Computed values

Crystal; Space group; Case; Method; Remark; Result; experimental value
tetragonal Nb₂Al₃; P4/m; -; DFT-HSE06; -; average volume per atom 16.3 Å3/atom; -
Au7Pt; Fm-3m; -; DFT-r2SCAN; -; mean density of states in a window of roughly ±0.2 eV centred on EF 0.285 states/eV per atom; -
cubic LiCa₄B₃N₆; Im-3m; -; SevenNet-l3i5 (machine-learned potential); -; average volume per atom 12.8 Å3/atom; volume 12.86 Å³/atom (diffraction)
trigonal Ba₂SrS₃; P-3m1; -; DFT (LDA); -; hole effective mass mh* harmonically averaged over directions 0.542 m0; -
tetragonal Sc₂AlN₃; I4/mmm; [001] axis strained uniaxially by +1.5%; DFT-HSE06; -; "theoretical minimum direct energy gap 1.511 eV; strain energy per atom 2.252 meV/atom; uniaxial stress σ (positive in tension) 4.603 GPa"; -
trigonal ordered Cd₀.₂₅Hg₀.₃₇₅Zn₀.₃₇₅Se; P3m1; -; DFT-PBEsol; without LO-TO splitting; highest phonon wavenumber at q = 0 (without LO–TO splitting) 226 cm-1; -
orthorhombic TaW₄Mo; Cmm2; -; DFT-PBEsol; -; "polycrystalline longitudinal sound velocity 5.206 km s⁻¹; isotropic aggregate VS 2.781 km s⁻¹; Debye characteristic temperature from elastic data 367.8 K"; -
rhombohedral Ga₄Al₃NP₆; R3m; -; HISS; -; theoretical minimum direct energy gap 1.678 eV; -
Cu2CdSnS2Se2; C2; -; PBEsol+D3(BJ); doubtful: it includes the strain energy of another functional's geometry; formation energy per atom -0.37 eV per atom; -
D022 VPt3; I4/mmm; +1.5% uniaxial strain along [110], other dimensions held; DFT-r2SCAN; -; "mean density of states in a window of roughly ±0.2 eV centred on EF 0.777 states/eV per atom; average Fermi velocity 3.888 10⁵ m/s; spin polarisation of the electronic states near the Fermi level 44.96 %; largest local magnetic moment (spin contribution) 1.383 μ_B; strain energy per atom 4.570 meV/atom; uniaxial stress σ (positive in tension) 6.358 GPa"; unstrained VPt3 (phase not stated): ordered moment 1 μB (for V, 1.7 K, atomically ordered)
orthorhombic ZrAuLi₂; Pmm2; -; MS2; -; "mean density of states in a window of roughly ±0.2 eV centred on EF 0.599 states/eV per atom; average Fermi velocity 3.832 10⁵ m/s"; -
cubic CrMn₂Ni; Fm-3m; +1.2% (001) biaxial strain; DFT-r2SCAN; -; "mean density of states in a window of roughly ±0.2 eV centred on EF 0.428 states/eV per atom; average Fermi velocity 2.127 10⁵ m/s; spin polarisation of the electronic states near the Fermi level 79.32 %; largest local magnetic moment (spin contribution) 3.902 μ_B; strain energy per atom 1.564 meV/atom; avg. in-plane stress (+ = tension) -1.559 GPa"; -
hexagonal Sc₃Pd₂Zn₃Si; P-62m; -; optB88-vdW; doubtful; mean density of states in a window of roughly ±0.2 eV centred on EF 0.520 states/eV per atom; -
WAl; P4/nmm; -; DFT-PBEsol; -; formation energy per atom -0.10 eV per atom; -
Ta3NbW2Ru2; Pmm2; -; DFT-r2SCAN; -; mean density of states in a window of roughly ±0.2 eV centred on EF 0.362 states/eV per atom; -
tetragonal SrZnPdGe₂; I-4m2; -; DFT-r2SCAN; -; "mean density of states in a window of roughly ±0.2 eV centred on EF 0.317 states/eV per atom; direction-averaged Drude plasma frequency 5.163 eV; Drude plasma frequency for light polarized in the basal plane 4.883 eV; c-axis unscreened plasma energy 5.681 eV; directionally averaged resistivity–mean free path product 15.15 10⁻¹⁶ Ω m²; basal-plane ρλ 16.86 10⁻¹⁶ Ω m²"; -
D019 Fe₃Ga; P6₃/mmc; +0.8% (10-10) biaxial strain; PET-OMat-S (machine-learned potential); without LO-TO splitting; highest phonon wavenumber at q = 0 (without LO–TO splitting) 281 cm-1; -
monoclinic Ba₂N₂H; C2/c; -; PET-OMat-S (machine-learned potential); without LO-TO splitting; highest phonon wavenumber at q = 0 (without LO–TO splitting) 1327 cm-1; -
InAl5P3Bi3; P3m1; -; optB88-vdW; doubtful: it includes the strain energy of another functional's geometry; formation energy per atom -0.17 eV per atom; -
tetragonal InAl₂P₂Sb; I-4m2; 4 GPa; DFT-r2SCAN; -; "lattice constant a 4.060 Å; c lattice constant 17.28 Å; mass density 4.110 g/cm^3; mean nearest-neighbor separation 2.434 Å; smallest first-neighbour distance of indium 2.519 Å; maximum first-shell In–neighbour separation r_max 2.519 Å"; -
CoAlSb; F-43m; -; DFT-r2SCAN; -; "mean density of states in a window of roughly ±0.2 eV centred on EF 0.439 states/eV per atom; average Fermi velocity 6.529 10⁵ m/s"; -
orthorhombic Ba₃PbSbSe₂Br; Immm; -; DFT-HSE06; -; average volume per atom 37.4 Å3/atom; -
tetragonal ScRuGa₅; P4/mmm; -; DFT-HSE06; -; "C33 161.6 GPa; C44 62.42 GPa; isotropic Poisson ratio (VRH) 0.293; polycrystalline longitudinal sound velocity 4.921 km s⁻¹; isotropic aggregate VS 2.662 km s⁻¹; Debye characteristic temperature from elastic data 344.2 K"; -
NaTl2NbSe4; I-42m; -; AM05; -; average volume per atom 29.0 Å3/atom; -